Simulation summary

compound & space group & case & theory & remark & result & measured \\
\hline
ScAlO3 & C2/m & (001) surface, 11.5 Å film & PBEsol & - & ionization energy 6.52 eV & - \\
VNiSi & F-43m & - & MACE-MPA-0 (machine-learned potential) & - & energy of formation -0.33 eV/atom & - \\
TaVC & P3m1 & neutral vanadium-on-Ta antisite defect, vs. pure elements, 27 atoms/cell & PBEsol & - & defect formation energy 0.27 eV & - \\
GeBiSbTe4 & R3m & two-dimensional crystal, 1-layer-thick film & PBE & doubtful: it includes the strain energy of another functional's geometry & energy of formation -0.13 eV/atom & - \\
AuCuSn$_2$ & - & (10$\bar{1}$0)-oriented film, roughly 7 Å in thickness, outermost Sn sites occupied by In & PBE & - & density of states within about 0.2 eV of the Fermi level 0.456 states/eV per atom & - \\
B2S2Te & I41md & Sb substituting for S, 1 in 12 & PBE+D3(BJ) & doubtful & net spin moment of the cell 0.333 μB; largest spin moment on one atom 0.045 μB & - \\
gray antimony (Sb) & - & (0001) surface, film thickness 7.4 Å & PW91+SOC & doubtful & density of states within about 0.2 eV of the Fermi level 0.100 states/eV per atom & - \\
K$_2$Mg$_3$Ga$_3$ & R3m & neutral Mg-on-Ga antisite defect (next to 4 Ga and 4 K), vs. pure elements, 32 atoms/cell & AM05 & doubtful: it includes the strain energy of another functional's geometry & defect formation energy 0.01 eV & - \\
NbC & P63/mmc & - & PBE & - & energy of formation -0.49 eV/atom & NbC (Fm-3m): formation enthalpy = -0.7291 eV/atom (298 K) \\
ordered ZnS$_{0.4}$Se$_{0.4}$Te$_{0.2}$ & I$\bar{4}$m2 & - & PBE+D3(BJ) & doubtful & hole mass (harmonic mean over directions) 0.273 m_e & - \\
Co(001) surface & Fm$\bar{3}$m & film thickness 19.0 Å & EAM (force field) & - & surface energy 2.47 J/m2 & Co (Fm-3m): mean surface energy = 1.95 J/m² (solid at melting point) \\
tetragonal PtS & - & - & RPBE & doubtful: it includes the strain energy of another functional's geometry & energy of formation -0.35 eV/atom & formation enthalpy = -81.6 kJ/mol (cooperite) \\
InAlO$_3$ & R3c & - & PBEsol & - & volume 10.2 Å³/atom & - \\
ordered In$_{0.5}$Ga$_{0.5}$N(11$\bar{2}$0) surface & R$\bar{3}$m & film thickness 6.3 Å & r2SCAN & - & calculated band gap 0.00 eV & In0.5Ga0.5N (alloy, wurtzite, P63mc): band gap = 1.75 eV (film, 295 K, optical absorption) \\
Nb2CrB2 & P4/mbm & neutral Nb vacancy, 30-atom cell & r2SCAN & - & density of states within about 0.4 eV of the Fermi level 0.435 states/eV per atom & - \\
ordered Mg$_{0.75}$Zn$_{0.25}$S & P$\bar{4}$3m & - & MACE-MPA-0 (machine-learned potential) & - & volume 22.4 Å³/atom & - \\